With SevenNet-0 (machine-learned potential), we obtain for Pt6Ge2Si [P-62m] a formation energy from the elements of -0.5 eV/atom. Calculations on SnSi4C3Ge2 [R3m] with PET-MAD-S 1.6 (machine-learned potential) yield a formation energy from the elements of 0.3 eV/atom. Calculations on MgCoO2 [Cm] with PBE (remark: not the ground state) yield a formation energy from the elements of -1.6 eV/atom. Calculations on MgAgVO4 [Pnma] with PBE+U yield a formation energy from the elements of -2.2 eV/atom. Calculations on Sc2CuSiN4 [P-6m2] with PBEsol yield a formation energy from the elements of -0.8 eV/atom. Calculations on Li2FeO3 [Cmc2_1] with PBEsol yield a formation energy from the elements of -1.7 eV/atom. Calculations on Ge4S6TeSe [Pm] with PET-MAD-S 1.6 (machine-learned potential) (remark: doubtful: it includes the strain energy of another functional's geometry) yield a formation energy from the elements of -0.2 eV/atom. Experiment gives LuS (Fm-3m) a formation enthalpy of -416.6 kJ/mol (powder, 298 K, Knudsen effusion mass spectrometry with Gibbs-Duhem integration). With PBE, we obtain for lutetium monosulfide (LuS) [F-43m] a formation energy from the elements of -1.5 eV/atom.